First-principles data

Q: What does GGA-PBE give for monoclinic FeCo2Ni (C2/m) (uniaxially strained by +1.5% along [010])?
A: The net magnetic moment is 1.65 μB per atom.

Task: estimate the DFT-LDA result for trigonal Y2Ge2O5 (P-3m1).
Answer: volume 14.1 Å³ per atom

Q: What does GGA-PBE give for In2GaAlAs4 (Cm)?
A: The theoretical band gap is 0.00 eV.

Task: estimate the AM05 result for tetragonal NaO (P42/mmc) (remark: doubtful: the k-mesh, or the interpolation on it, may be too coarse).
Answer: density of states within about 0.2 eV of the Fermi level 0.746 states/eV per atom and mean Fermi velocity 2.278 10⁵ m/s

Task: estimate the GGA-PBEsol result for triclinic Mg4SnGeSi2O12 (P1) (biaxially strained by +1% in the (100) plane).
Answer: volume 12.0 Å³ per atom

Task: estimate the SevenNet-0 (machine-learned potential) result for half-Heusler YPtBi.
Answer: formation energy -1.04 eV per atom

Task: estimate the MACE-MPA-0 (machine-learned potential) result for orthorhombic AlIn3Sb2Bi2 (Fmm2) (uniaxially strained by +2% along [010]).
Answer: volume 31.4 Å³ per atom

Q: What does r2SCAN+D3(BJ) give for 1T-SnSe2 (P-3m1) (+5.4% shear strain between [1-100] and [0001])?
A: The theoretical band gap is 0.86 eV.
In experiments on SnSe2 (P-3m1), the band gap is 1.0 eV (n-type).

Task: estimate the r2SCAN meta-GGA result for a free-standing 2D crystal of WMoO6 (biaxially strained in plane by -1%).
Answer: mean electron effective mass 0.47 electron masses

Task: estimate the HSE06 hybrid DFT result for rhombohedral ScCrFeCoO6 (R3).
Answer: net magnetic moment 0.80 μB per atom

Q: What does GGA-PBEsol give for hexagonal Mn2AlAs3 (P-6m2)?
A: The density of states within about 0.2 eV of the Fermi level is 0.688 states/eV per atom, the spin polarisation near the Fermi level is -25.63 % and the largest spin moment on one atom is 2.744 μB.

Task: estimate the GGA-PBEsol result for trigonal Sn3C2Ge (P3m1) (at 2 gigapascals).
Answer: volume 19.0 Å³ per atom

Task: estimate the SCAN result for orthorhombic Ti3MoSi8 (C222) (remark: doubtful: it includes the strain energy of another functional's geometry).
Answer: formation energy -0.49 eV per atom

Q: What does GGA-PBEsol give for orthorhombic W3Cu2Al4 (C222)?
A: The density of states within about 0.2 eV of the Fermi level is 0.750 states/eV per atom.

Q: What does GGA-PBEsol give for cubic SrTiO3 (Pm-3m) (-1% biaxial strain in the (111) plane) (remark: without LO-TO splitting)?
A: The highest zone-center phonon frequency is 558 cm⁻¹.
Measurements on unstrained SrTiO3 (cubic perovskite, Pm-3m) find a highest zone-centre phonon of 544 cm⁻¹ (single crystal, 300 K, infrared ellipsometry).

Task: estimate the GGA-PBEsol result for tetragonal In2BAlN4 (I-4) (biaxially strained by +1% in the (001) plane).
Answer: volume 11.2 Å³ per atom

Task: estimate the PBE+D3(BJ) result for rock-salt NaBr.
Answer: volume 25.7 Å³ per atom
Experimentally, it has a volume of 26.65 Å³/atom (305 K, diffraction).

Q: What does AM05 give for monoclinic CsBiO2 (C2/c)?
A: The lowest optical phonon at the zone centre (negative if imaginary) is 51.86 cm⁻¹.

Q: What does DFT-LDA give for trigonal W4Se5Te3 (P3m1) (biaxially strained by -3.6% in the (0001) plane)?
A: The mean electron effective mass is 0.37 electron masses.

Q: What does DFT-LDA give for a sheet of Zn3NiBr8?
A: The ionization potential is 6.49 eV.

Task: estimate the r2SCAN meta-GGA result for a free-standing 2D crystal of SnSSe.
Answer: electron affinity 5.20 eV

Task: estimate the GGA-PBEsol result for tetragonal TaVO5 (I4mm) (remark: doubtful: it includes the strain energy of another functional's geometry).
Answer: formation energy -2.43 eV per atom

Q: What does HSE06 hybrid DFT give for a free-standing 2D crystal of InGaSSe?
A: The electron affinity is 4.34 eV.

Q: What does GGA-PBE give for hexagonal PtAg (P63/mmc) (keeping the CoAg lattice)?
A: The theoretical band gap is 0.00 eV.